First-principles data

r²SCAN predicts that Li4SmTl3 (Ima2) has an energy of formation of -0.28 eV per atom.
r2SCAN+U predicts that monoclinic V₅F₁₂ (C2) has an energy above competing phases of 25 meV/atom.
GGA-PBE predicts that rhombohedral Rb₃LuBr₆ (R-3c) has a density of 3.63 g/cm³, an energy above competing phases of -41 meV/atom and a cohesive energy of 3.32 eV/atom.
r²SCAN predicts that trigonal CsAl(SO₄)₂ (P-3m1) has a density of 3.16 g/cm³, an energy above competing phases of 31 meV/atom and a cohesive energy of 4.75 eV/atom.
GGA-PBE predicts that ErRhPb (P-62m) has a density of 12.13 g/cm³, an energy above competing phases of -27 meV/atom and a states at Fermi level of 0.66 per eV per atom.
r2SCAN+rVV10 gives monoclinic RbKGe₂Cl₆ (P2₁) a density of 2.88 g/cm³, an energy above competing phases of 7 meV/atom and a cohesive energy of 3.32 eV/atom.
r2SCAN+U, with Eu²⁺ and U = 5 eV predicts that trigonal EuB₄O₆F₂ (P-3) has a position of the lowest empty 4f level by r2SCAN+U of 13.6 eV and a position of the highest filled 4f level by r2SCAN+U of 2.9 eV.
r²SCAN gives SrCa2TeO6 (P-1) an energy of formation of -2.57 eV per atom.
HSE06+D3 gives tetragonal KLa₂Cl₅ (I4/mcm) a computed least direct gap of 0.76 eV, a density of 4.03 g/cm³ and an energy above competing phases of 100 meV/atom.
r²SCAN predicts that triclinic Rb₂Li₂SiO₄ (P-1) has an energy of formation of -2.39 eV per atom.
HSE06 predicts that monoclinic LaSe₂ (P2₁/c) has a computed least direct gap of 1.29 eV.
r2SCAN+U+rVV10 predicts that monoclinic CsCrF₃ (C2/c) has a computed band gap of 2.79 eV.
r²SCAN gives FeGe (I-4m2) a largest atomic moment of 2.83 μB, a magnetisation of 0.00 T, a size of the spin polarisation at Fermi level of 0.0 % and a lead of parallel spins over the best other order of -52 meV per magnetic atom. Measurements on FeGe (cubic B20, P213) find a saturation moment per atom of 0.5 μB. Measurements on FeGe (hexagonal, P6/mmm) find an ordered moment of 1.67 μB (for Fe, 4.2 K).
r²SCAN predicts that NaFeMoO5 (C2/c) has a largest atomic moment of 3.61 μB, a magnetisation of 0.00 T and a lead of parallel spins over the best other order of -254 meV per magnetic atom.
HSEsol gives tetragonal RbCuZnS₂ (I-4m2) an energy of formation of -0.92 eV per atom.
r²SCAN gives orthorhombic EuPtSn (Pnma) a shear modulus of 31 GPa and a Young's modulus of 83 GPa.